At the HSE06+D3 level, trigonal zirconium molybdenum oxide (ZrMo₂O₈) (P3̄m1) shows a volume of 16.4 Å³/atom. When ZrMo2O8 (C2/c) is measured, the volume is 13.00 Å³/atom (diffraction).
At the HSE06 hybrid DFT level, S substituting for Si (site 2 of 2) in B3Si (Imma) (1 in 8) shows a calculated widest gap near the Fermi level of 1.268 eV and a calculated gap between filled and empty levels of 1.268 eV. Measurements on undoped B3Si (Imma) find a band gap of 2.0 eV (diffuse reflectance).
At the DFT (PBEsol) level, hexagonal Fe₃Sn intermetallic (P6₃/mmc) shows a formation energy of 0.02 eV/atom.
According to vdW-DF-cx, a sheet of WReS4 (Pmmn) (1 layer) (remark: doubtful: it includes the strain energy of another functional's geometry) has a formation energy of -0.68 eV/atom.
According to HSE06 hybrid DFT, a neutral Ge vacancy (next to 1 Ni, 3 Pt and 6 Ti) in Ti4Pt3NiGe4 (Amm2) (24-atom cell) has a calculated widest gap near the Fermi level of 0.295 eV and a calculated gap between filled and empty levels of 0.000 eV.
According to HSE12s, a 2D sheet of monoclinic Mo₂S₃Te (C2/m) (number of layers: 1) has a calculated band gap of 1.91 eV.
At the DFT (PBEsol) level, a neutral Cd-site vacancy (site 3 of 3) in rhombohedral cadmium zinc telluride (Cd₃Zn₄Te₇) (R3m) (42 atoms/cell) shows a calculated widest gap near the Fermi level of 0.577 eV and a calculated gap between filled and empty levels of 0.000 eV.
At the r2SCAN meta-GGA level, Sn-site In in orthorhombic ZnSnAsSb (I2₁2₁2₁) (1 out of 8) shows a substitution energy of -0.15 eV.
At the r²SCAN+D3(BJ) level, Bi2SSeTe (P21/m) shows a formation energy of -0.38 eV/atom.
According to HSE06 hybrid DFT, the (110) surface of Ba4Sr3Ca2 (C2/m) (12.5 Å film) (remark: doubtful: it includes the strain energy of another functional's geometry) has a surface energy of 0.35 J/m2.
At the PET-OMAD-S (machine-learned potential) level, the (001) surface of CaGaAl2 (Pnma) (16.9 Å film) shows a surface energy of 0.81 J/m2.
According to r2SCAN meta-GGA, the (001) surface of BaAgI3 (C2/m) (5.1 Å film) has an electron affinity of 2.65 eV.
At the r²SCAN-L level, trigonal titanium silicide (Ti₁₀Si₇) (P3̄1m) shows a density of states within about 0.4 eV of the Fermi level of 0.724 states/eV per atom.
According to HSE06 hybrid DFT, the (101̄1) surface of hexagonal CaMg₆Zn₆ intermetallic (P6/mmm) (4.2 Å thick film) has a density of states within about 0.2 eV of the Fermi level of 0.426 states/eV per atom.
According to r2SCAN meta-GGA, a neutral Fe-site vacancy (site 1 of 3) in orthorhombic Fe₃Co intermetallic (Cmmm) (32-atom supercell, Co-rich conditions) has a formation energy of 2.47 eV.
At the DFT (PBEsol) level, trigonal barium strontium tantalum oxide (BaSr₄Ta₄O₁₅) (P3m1) shows a hole mass (harmonic mean over directions) of 1.489 m_e.
According to HSE03, Ca3LaPd4 (P4/mmm) has a density of states within about 0.4 eV of the Fermi level of 0.329 states/eV per atom.
At the TM level, a neutral N-site vacancy (site 3 of 5) in trigonal In₆N₅As (P3m1) (36-atom supercell, referenced to the pure elements) (remark: doubtful: it includes the strain energy of another functional's geometry) shows a formation energy of 1.55 eV.
According to M06, orthorhombic K₆O₂ClBr (Cmmm) has a calculated widest gap near the Fermi level of 2.811 eV and a calculated gap between filled and empty levels of 2.811 eV.
At the HSE06 hybrid DFT level, the (001) surface of tetragonal lithium oxide (Li₂O) (P4₂/mnm) (18.4 Å thick film) shows an ionization energy of 5.84 eV.
According to r2SCAN meta-GGA, Zr substituting for Sc (site 3 of 4) in Sc3GaN4 (Pmmm) (16.7% Zr) has a lattice constant a of 3.145 Å, a lattice constant b of 4.478 Å, a lattice constant c of 12.57 Å, a mean distance from the doped site to its 6 nearest neighbours of 2.229 Å and a change in volume per atom of 1.106 %.
According to DFT (PBEsol), Cu2SiSe3 (Cc) has a volume of 20.3 Å³/atom.
At the PET-MAD-S 1.6 (machine-learned potential) level, Ba2InPbP (P21/m) shows a bulk modulus of 26 GPa.
At the r2SCAN meta-GGA level, NbIr3 (Pm-3m) shows a formation energy of -0.67 eV/atom.
At the DFT (PBEsol) level, a neutral S vacancy (site 2 of 2) in Cd5S3Se2 (C2) (30-atom cell) shows a calculated widest gap near the Fermi level of 1.459 eV and a calculated gap between filled and empty levels of 1.459 eV.
According to r²SCAN+rVV10, a 2D sheet of tetragonal cobalt telluride (CoTe) (P4/nmm) (number of layers: 1) has a cleavage energy of 0.57 J/m2.
At the DFT (PBEsol) level, orthorhombic Nb₈Fe intermetallic (Fmmm) shows a lattice constant a of 4.529 Å, a lattice constant b of 9.690 Å, a lattice constant c of 13.65 Å, a density of 8.863 g/cm³, a mean distance to the nearest neighbour of 2.725 Å and a shortest distance between two atoms of 2.722 Å.
According to DFT (PBEsol), trigonal Hg₃Zn₃S₂Se₄ (P3m1) has a calculated gap between filled and empty levels of 0.000 eV.
According to r2SCAN meta-GGA, Al-site Sn in orthorhombic Ga₃AlP₃Sb (Amm2) (1 out of 4) has a substitution energy of 1.97 eV.
According to r2SCAN meta-GGA, Rh-site Pt in cubic potassium strontium rhodium hydride (KSrRhH₆) (F4̄3m) (1 out of 8) (remark: doubtful: the moment doesn't fit the electron count, so bands are partly filled on this k-mesh) has a calculated widest gap near the Fermi level of 3.095 eV and a calculated gap between filled and empty levels of 0.000 eV.
According to DFT (PBEsol), LaFe2AsN (Cmcm) has an elastic Debye temperature of 459.3 K.
At the OFR2 level, Si-site Ge (next to 2 Hf, 2 Mo and 2 Pt) in monoclinic hafnium molybdenum platinum silicide (HfMoPt₄Si₆) (Pm) (1 out of 12) shows a density of states within about 0.4 eV of the Fermi level of 0.286 states/eV per atom.